Simulation summary

PBEsol predicts that CdPbAs2 (space group P-4m2) (at 2 GPa) (remark: doubtful) has a D(E) averaged from about 0.2 eV below to about 0.2 eV above EF of 0.129 states/eV per atom.

PBE predicts that HfSiC2 (space group No. 186) has a C13 of 115.0 GPa, a C33 of 266.3 GPa and a C44 of 32.45 GPa.

CHGNet 0.3.0 (machine-learned potential) gives zinc blende Si0.5Ge0.5 a cell volume per atom of 22 Å³ per atom.

r²SCAN gives ordered InP0.6As0.4 (space group No. 8) (-1.2% [010] uniaxial strain) an E(ε) − E(0) of 1.069 meV per atom and a uniaxial stress (tension positive) of -1.069 GPa.

r²SCAN predicts that ordered Rb0.5Na3.5NiO3 (space group No. 12) has a maximum local spin moment of 1.470 μ_B.

In the lab, AgInTe2 (I-42d) at ambient pressure shows a volume of 33.02 Å³/atom (diffraction). PET-MAD-S 1.6 (machine-learned potential) predicts that AgInTe2 (silver indium telluride) (space group No. 115) (at 0.5 gigapascals) has a cell volume per atom of 34 Å³ per atom.

Stillinger-Weber (force field) gives ordered Cd0.2Zn0.8S (space group No. 160) (+0.75% [0001] uniaxial strain) an E(ε) − E(0) of 0.307 meV per atom and a uniaxial stress (tension positive) of 0.636 GPa.

In experiments on unstrained SrTiO3 (Pm-3m), the electronic permittivity is 6.1 (from refractive index squared). PBEsol predicts that cubic strontium titanate (-3% [001] uniaxial strain) has a lowest Γ-point phonon frequency excluding acoustic modes (imaginary reported as negative) of -148.9 cm-1 and a direction-averaged optical dielectric constant of 6.348.

PBE gives TiV4Si3 (space group No. 140) (biaxially strained by +1.2% in the (001) plane) a computed VBM–CBM gap of 0.0 eV.

LDA+SOC gives L12 LaTl3 a D(E) averaged from about 0.2 eV below to about 0.2 eV above EF of 0.577 states/eV per atom and an average Fermi velocity of 4.977 10⁵ m/s.

HSE06 predicts that Hg2SnSe2Te (space group No. 139) has a computed VBM–CBM gap of 0.0 eV.

revPBE predicts that an isolated sheet of ZrPtS2Se2 (in-plane uniaxial ε = +3%, ⊥ shortest lattice translation, other dimensions kept constant) (remark: doubtful) has an electron affinity χ of 4.7 eV.

PBEsol gives ordered In0.5Al0.5Sb (space group No. 26) a cell volume per atom of 32 Å³ per atom.

Measurements on BiPd (sobolevskite, P63/mmc) find a density of 11.88 g/cm³ (X-ray density). r²SCAN predicts that BiPd (space group No. 14) has a mass density of 12.19 g/cm^3, an avg. NN distance rNN of 2.865 Å, an a of 5.648 Å, a b of 10.80 Å, a c-axis lattice parameter of 5.723 Å and a lattice angle β of the conventional cell of 99.88 degrees.

PBE predicts that ordered NiSi0.75Ge0.25 (space group No. 6) has an E_form of -0.4 eV per atom.

PBE predicts that OsSe2 (osmium diselenide) (space group No. 58) has a Debye temperature from elastic constants of 372.6 K.

PBE predicts that ordered In0.625Ga0.375N (space group No. 81) (biaxially strained by +0.5% in the (001) plane) has a strain perpendicular to the (001) plane of -0.619 %.

PBEsol gives ordered Sc0.75Ga0.25N (space group No. 123) a cell volume per atom of 11 Å³ per atom.

PBE predicts that AlB3N4 (space group No. 115) (biaxially strained by -3% in the (110) plane) has a cell volume per atom of 7 Å³ per atom.

rigid-ion Morse (force field) gives SrCaSn2O6 (space group P4/mmm) a cell volume per atom of 13 Å³ per atom.

PBEsol predicts that WAs2 (tungsten diarsenide) (space group No. 139) (in the WSi2 lattice) has a D(E) averaged from about 0.2 eV below to about 0.2 eV above EF of 0.529 states/eV per atom and an average Fermi velocity of 7.439 10⁵ m/s.

PET-OMAD-S+D3(BJ) (machine-learned potential) predicts that In3GaAl2Sb6 (space group No. 8) (remark: without LO-TO splitting) has an ω_max(Γ) of 315 cm-1.

PBEsol predicts that GaAl5P3As3 (space group No. 156) has a CBM effective mass of 0.36 m_0.

PBEsol predicts that TiNbO4 (space group No. 119) (biaxially strained by -1.2% in the (001) plane) has an a of 3.854 Å, a c-axis lattice parameter of 9.790 Å, a mass density of 4.676 g/cm^3, an avg. NN distance rNN of 1.973 Å, a min. O–1NN distance of 1.973 Å and a d_max from O to its first coordination shell of 2.024 Å.

WC gives AgInSn2 (space group No. 164) a cell volume per atom of 26 Å³ per atom.

SevenNet-l3i5 (machine-learned potential) predicts that Hf2ZrNbO8 (space group No. 38) has a bulk modulus of 167 GPa.

PET-OMat-S (machine-learned potential) gives orthorhombic PtSi (space group Pnma) a bulk modulus of 177 GPa.

PBE gives ordered PbS0.4Se0.6 (space group No. 166) (uniaxial ε_[11-20] = +1.5%, ε⊥ = 0) (remark: doubtful) a CBM effective mass of 0.15 m_0.

PBE+D3(BJ) gives ordered Hf0.5Zr0.5STe0.5Se0.5 (space group No. 6) (biaxially strained by -3.6% in the (001) plane) a cell volume per atom of 23 Å³ per atom.

PET-OMat-S (machine-learned potential) gives HfCrC2 (space group No. 123) (remark: not the ground state) a Hill-averaged shear modulus GH of 139.2 GPa, a Hill-averaged Young's modulus of 347.8 GPa, a C11 of 400.0 GPa, a C12 of 174.8 GPa, a C13 of 110.9 GPa and a C33 of 491.8 GPa.

PBE predicts that PbSnSTe (space group No. 12) (-0.5% [010] uniaxial strain) has an a of 14.55 Å, a b of 4.369 Å, a c-axis lattice parameter of 7.622 Å, a mass density of 6.763 g/cm^3, an avg. NN distance rNN of 3.016 Å and a min. Sn–1NN distance of 2.909 Å.

rSCAN gives ordered InP0.5As0.5 (space group No. 115) (at 2 gigapascals) a lowest Γ-point phonon frequency excluding acoustic modes (imaginary reported as negative) of 51.05 cm-1.